LiO2Cl (P42/ncm): calculated and measured properties

Lattice constant a. Measurements give 4.722 Å (293 K, diffraction). Calculations give 4.722 Å with rev-vdW-DF2 and 4.694 Å with HSE06+D3.

Volume. In the lab it is 14.35 Å³/atom (293 K, diffraction). Calculations give 14.02 Å³/atom with rev-vdW-DF2, 14.04 Å³/atom with HSE06+D3, 13.66 Å³/atom with r²SCAN+rVV10, 14.26 Å³/atom with r2SCAN, 13.71 Å³/atom with SevenNet-l3i5+D3(BJ) (machine-learned potential) and 13.54 Å³/atom with r²SCAN+D3(BJ).

Lattice constant c. Experiment gives 10.298 Å (293 K, diffraction). Calculations give 10.06 Å with rev-vdW-DF2 and 10.2 Å with HSE06+D3.